{"compound": "Fe3Ni5Zn2", "space_group": "P4/mmm", "system": "+6.75% shear strain between [100] and [001]", "method": "DFT-PBE", "average distance from each atom to its closest neighbor [Å]": 2.458, "distance from zinc to the closest atom in its first coordination shell [Å]": 2.486, "d_max from Zn to its first coordination shell [Å]": 2.624}
{"compound": "monoclinic Hf5Zr2C7 (hafnium zirconium carbide)", "space_group": "C2/m", "method": "PET-OMAD-S (machine-learned potential)", "Voigt–Reuss–Hill shear modulus [GPa]": 153.4, "VRH-averaged elastic modulus E [GPa]": 374.7, "ν_VRH": 0.221, "polycrystalline longitudinal elastic wave velocity vl [km/s]": 6.213, "vt (polycrystal) [km/s]": 3.717, "Debye temperature from elastic constants [K]": 529.3}
{"compound": "Cd2AsBr", "system": "sheet, +0.8% uniaxial strain in its plane, at right angles to a shortest lattice vector", "method": "DFT (r2SCAN)", "remark": "doubtful: the result may owe much to the strain of another method's geometry", "ionization energy [eV]": 4.52}
{"compound": "monoclinic Ga6SbBi5", "space_group": "Cm", "system": "uniaxial strain ε = -3% along [010]", "method": "DFT-PBEsol", "a-axis lattice constant [Å]": 14.81, "b lattice parameter [Å]": 4.323, "unit-cell edge length c [Å]": 12.75, "crystal density [g/cm³]": 7.148, "average distance from each atom to its closest neighbor [Å]": 2.695, "distance from bismuth to the closest atom in its first coordination shell [Å]": 2.710}
{"compound": "orthorhombic RhIr3O8 (rhodium iridium oxide)", "space_group": "Cmmm", "method": "DFT (LDA)", "bulk modulus K [GPa]": 313}
{"compound": "Ti2IrPdSi4", "space_group": "Pm", "system": "-1.5% uniaxial strain along [010]", "method": "DFT (r2SCAN)", "d_max from Ir to its first coordination shell [Å]": 2.666, "average strain perpendicular to the loading direction [%]": 0.715}
{"compound": "trigonal Cd2SeTe", "space_group": "P3m1", "method": "DFT (LDA)", "remark": "doubtful: the gap is so narrow that the bands may be crossed or inverted", "calculated band gap [eV]": 0.03}
{"compound": "HfWO2", "space_group": "P-6", "method": "DFT-PBE", "DOS within ~0.4 eV of EF [states/eV per atom]": 0.560}
{"compound": "tetragonal TiLi5NAs2", "space_group": "P4/mmm", "method": "DFT (r2SCAN)", "V/N [Å3/atom]": 13.7}
{"compound": "hexagonal BiP (bismuth phosphide)", "space_group": "P-6m2", "method": "hybrid DFT (HSE06)", "calculated band gap [eV]": 0.00}
{"compound": "trigonal ZrTa5C6 (zirconium tantalum carbide)", "space_group": "P-3m1", "system": "-1% (0001) biaxial strain", "method": "DFT-PBE", "DOS within ~0.4 eV of EF [states/eV per atom]": 0.300, "E_strain [meV atom⁻¹]": 4.393, "mean in-plane normal stress in the tension-positive convention [GPa]": -6.180}
{"compound": "cubic PtAs2 (platinum arsenide)", "space_group": "Pa-3", "method": "HSE03", "calculated band gap [eV]": 0.38, "observed": "band gap = 0.8 eV (thermal gap)"}
{"compound": "cubic BaTiO3", "space_group": "Pm-3m", "method": "DFT-PBEsol", "V/N [Å3/atom]": 12.7, "observed": "volume = 13.61 Å³/atom (diffraction)"}
{"compound": "hexagonal In2CdSiO6", "space_group": "P-6m2", "method": "MACE-MPA-0 (machine-learned potential)", "lowest zone-centre optic mode frequency (negative when imaginary) [cm⁻¹]": -174.3}
{"compound": "In2Ga2SeTe3", "space_group": "Fmm2", "method": "DFT (LDA)", "d_max from Ga to its first coordination shell [Å]": 2.638}
{"compound": "Ti2SiGe", "space_group": "C2/m", "system": "+2% biaxial strain in the (001) plane", "method": "DFT-PBEsol", "a-axis lattice constant [Å]": 5.779, "b lattice parameter [Å]": 7.687, "unit-cell edge length c [Å]": 2.798, "crystal density [g/cm³]": 5.350, "average distance from each atom to its closest neighbor [Å]": 2.636, "distance from germanium to the closest atom in its first coordination shell [Å]": 2.636}
{"compound": "FeAlBO4", "space_group": "Pnma", "method": "PBE+U", "enthalpy of formation [eV per atom]": -2.71}
{"compound": "rock-salt TiN", "space_group": "Fm-3m", "system": "at a pressure of 10 GPa", "method": "CHGNet 0.3.0 (machine-learned potential)", "bulk modulus K [GPa]": 320, "observed": "TiN (Fm-3m) at ambient pressure: bulk modulus = 282 GPa (powder, radial X-ray diffraction in a diamond-anvil cell at 54.7 degrees)"}
{"compound": "monoclinic HfMoSe4 (hafnium molybdenum selenide)", "space_group": "P2/m", "system": "keeping the HfVSe4 lattice", "method": "DFT (LDA)", "DOS within ~0.2 eV of EF [states/eV per atom]": 0.639, "max. atomic spin moment ms [μB]": 0.000}
{"compound": "HfTaN2", "space_group": "P-3m1", "method": "DFT-PBEsol", "DOS within ~0.2 eV of EF [states/eV per atom]": 0.414, "average electron speed at the Fermi level [10⁵ m/s]": 4.846}
{"compound": "SrHf2W2S6", "space_group": "P4/mmm", "method": "PET-OMAD-S (machine-learned potential)", "enthalpy of formation [eV per atom]": -1.05}
{"compound": "monoclinic YGaAlN3 (yttrium gallium aluminum nitride)", "space_group": "Cm", "system": "uniaxial strain ε = +1.5% along [100]", "method": "DFT-PBE", "lowest zone-centre optic mode frequency (negative when imaginary) [cm⁻¹]": 132.7, "average high-frequency dielectric constant": 5.860, "directionally averaged long-wavelength refractive index": 2.421}
{"compound": "hexagonal TaNbC2 (tantalum niobium carbide)", "space_group": "P-6m2", "system": "+0.8% (0001) biaxial strain", "method": "DFT (LDA)", "a-axis lattice constant [Å]": 3.691, "unit-cell edge length c [Å]": 4.355, "crystal density [g/cm³]": 9.627, "average distance from each atom to its closest neighbor [Å]": 2.131, "distance from carbon to the closest atom in its first coordination shell [Å]": 2.131, "d_max from C to its first coordination shell [Å]": 2.178}
{"compound": "orthorhombic Cd2ZnS3 (cadmium zinc sulfide)", "space_group": "Imm2", "method": "DFT-PBE", "V/N [Å3/atom]": 24.0}
{"compound": "PtCo3GeSi3", "space_group": "Pm", "method": "DFT-PBE", "a-axis lattice constant [Å]": 5.297, "b lattice parameter [Å]": 3.257, "unit-cell edge length c [Å]": 6.028, "crystal density [g/cm³]": 8.443, "average distance from each atom to its closest neighbor [Å]": 2.315, "β (conventional cell) [degrees]": 90.30}
{"compound": "rock-salt ScSb", "method": "DFT-PBE", "V/N [Å3/atom]": 25.6, "observed": "volume = 25.14 Å³/atom (diffraction)"}
{"compound": "cubic Co2Li11 intermetallic", "space_group": "I-43m", "method": "DFT-PBE", "remark": "not the ground state", "DOS within ~0.4 eV of EF [states/eV per atom]": 0.711, "DOS spin polarization near EF [%]": -52.24, "max. atomic spin moment ms [μB]": 1.221}
{"compound": "Sn2SO", "system": "2D sheet, under an in-plane biaxial strain of -2%", "method": "RPBE", "remark": "doubtful", "E_vac − E_CBM [eV]": 3.45}
{"compound": "orthorhombic CrWN2 (chromium tungsten nitride)", "space_group": "Pmm2", "system": "uniaxial strain ε = -2% along [010]", "method": "DFT-PBE", "DOS within ~0.2 eV of EF [states/eV per atom]": 0.634, "average electron speed at the Fermi level [10⁵ m/s]": 3.267, "E_strain [meV atom⁻¹]": 7.416, "uniaxial tensile stress (negative in compression) [GPa]": -13.13}
{"compound": "hexagonal TiMo3Se8 (titanium molybdenum selenide)", "space_group": "P-6m2", "method": "rVV10", "V/N [Å3/atom]": 21.7}
{"compound": "tetragonal HfZrO4 (hafnium zirconium oxide)", "space_group": "P-4m2", "system": "(001) biaxial strain, ε∥ = +1.6%, ε⊥ = 0", "method": "DFT (LDA)", "remark": "doubtful", "directional harmonic mean hole mass ⟨1/mh*⟩⁻¹ [m₀]": 1.459}
{"compound": "orthorhombic Ca3VN3 (calcium vanadium nitride)", "space_group": "Cmcm", "method": "PET-OMAD-S (machine-learned potential)", "enthalpy of formation [eV per atom]": -1.16}